CrFe₃O₆ [R3] by revPBE (remark: doubtful: it includes the strain energy of another functional's geometry) → formation energy -1.36 eV per atom
WV₃Si₂Ge₂ [Pm], +1.5% shear strain between [010] and [100] by optB88-vdW → density of states within about 0.2 eV of the Fermi level 0.656 states/eV per atom, energy relative to the unstrained cell -0.015 meV/atom, shear stress 0.006 GPa
InP, +2% uniaxial strain along [111], other dimensions held by PBE+D3(BJ) → electron effective mass 0.04 electron masses; vs lab value: unstrained InP (zincblende, F-43m): electron mass = 0.08 m_e (298 K)
CaCu2O2 [I41/amd], -2% biaxial strain in the (001) plane by PBE (remark: doubtful) → mean in-plane stress, positive in tension -1.829 GPa
KH [Fm-3m] by r²SCAN → volume 22.7 Å³ per atom; vs lab value: volume = 23.15 Å³/atom (diffraction)
VW [Cmmm], -4.5% biaxial strain in the (001) plane by CHGNet 0.3.0 (machine-learned potential) → energy relative to the unstrained cell 59.09 meV/atom, mean in-plane stress, positive in tension -14.79 GPa
K₂Fe₂As₂O₉ [P1̄] by PBE+U → lattice constant a 5.175 Å, lattice constant b 7.565 Å, lattice constant c 7.679 Å
orthorhombic tridymite (SiO₂) [C222₁], +0.75% biaxial strain in the (001) plane by PBEsol → longest distance from Si to its first shell of neighbours 1.621 Å, strain normal to the (001) plane 0.070 %
SnO, sheet, -0.8% biaxial strain in its plane by PBEsol (remark: without LO-TO splitting) → highest zone-center phonon 583 cm⁻¹
In4NPAs2 [Cm] by PET-MAD-S 1.6 (machine-learned potential) → volume 24.0 Å³ per atom
SbF3 [Pm-3m] by LDA → volume 21.0 Å³ per atom; vs lab value: SbF3 (Ama2): volume = 16.76 Å³/atom (diffraction)
TiCoPtCu [Pmmm] by PBE → lowest optical phonon at the zone centre (negative if imaginary) 117.5 cm⁻¹
SrAl₂HfO₆ [R32] by mBJ (remark: doubtful) → hole mass (harmonic mean over directions) 1.811 m_e
BaSrRu2O6 [Amm2], +1.6% uniaxial strain along [100] by PBEsol → volume 12.6 Å³ per atom
karrooite (MgTi₂O₅) [Cmcm], +1% biaxial strain in the (001) plane by PET-MAD-S 1.6+D3(BJ) (machine-learned potential) → volume 11.4 Å³ per atom; vs lab value: unstrained MgTi2O5 (Cmcm): volume = 11.37 Å³/atom (diffraction)
Ge₃Sn₂SiN₈ [Pm], +3% uniaxial strain along [100] by PBEsol+D3(BJ) → electron effective mass 0.23 electron masses
CaMg [R3̄m], R-3m order by PBE → volume 33.0 Å³ per atom
Zn₂HfSnN₄ [Pc], at 4 GPa by PET-OMat-S (machine-learned potential) → volume 13.4 Å³ per atom
YPtBi [F-43m] by CHGNet 0.3.0+D3(BJ) (machine-learned potential) (remark: without LO-TO splitting) → highest zone-center phonon 116 cm⁻¹
ReO3-type WO₃, +2% biaxial strain in the (001) plane by PET-OMAD-S (machine-learned potential) → volume 14.3 Å³ per atom; vs lab value: unstrained WO3 (P21/c): volume = 13.22 Å³/atom (diffraction)
normal spinel MgIn₂O₄ by PBEsol → formation energy -1.97 eV per atom
Ru, +2.25% biaxial strain in the (0001) plane by PBEsol → density of states within about 0.2 eV of the Fermi level 0.793 states/eV per atom, mean Fermi velocity 6.718 10⁵ m/s, energy relative to the unstrained cell 26.00 meV/atom, mean in-plane stress, positive in tension 13.99 GPa
Cd₄SeSTe₂ [Pm], +1.2% biaxial strain in the (001) plane by Stillinger-Weber (force field) → energy relative to the unstrained cell 2.425 meV/atom, mean in-plane stress, positive in tension 1.078 GPa
VMnAs [P4/nmm], +2.25% biaxial strain in the (100) plane, other dimensions held by PBE → magnetic moment 0.94 μB per atom
NbMoAl₁₀ [P312] by PBEsol → formation energy -0.23 eV per atom
HfO₂ [Pca2₁], +2% biaxial strain in the (001) plane, other dimensions held by PBE → hole mass (harmonic mean over directions) 1.957 m_e, mean in-plane stress, positive in tension 7.803 GPa
Zn₂SeS [P3m1], -1% uniaxial strain along [11-20] by PBEsol (remark: without LO-TO splitting) → highest zone-center phonon 331 cm⁻¹
HfZr₅N₆ [C2/m] by r²SCAN (remark: doubtful: it includes the strain energy of another functional's geometry) → formation energy -1.93 eV per atom
L10 TiGa by PET-OMAD-S (machine-learned potential) → elastic constant C44 99.81 GPa, Poisson's ratio (Hill average) 0.272, longitudinal speed of sound in a polycrystal 5.505 km/s, transverse speed of sound in a polycrystal 3.080 km/s, elastic Debye temperature 412.9 K
beta-HfNCl by HSE06 → calculated smallest direct gap 3.697 eV; vs lab value: smallest direct gap = 4.0 eV (powder, optical spectroscopy)
SnGeSSe [Pm], +2.25% shear strain between [010] and [100] by GW (G₀W₀@PBEsol) → calculated band gap 0.83 eV
IrPtSi₂ [Pmc2₁], +1.8% shear strain between [010] and [100] by PBEsol → density of states within about 0.2 eV of the Fermi level 0.146 states/eV per atom, energy relative to the unstrained cell 1.653 meV/atom, shear stress 2.028 GPa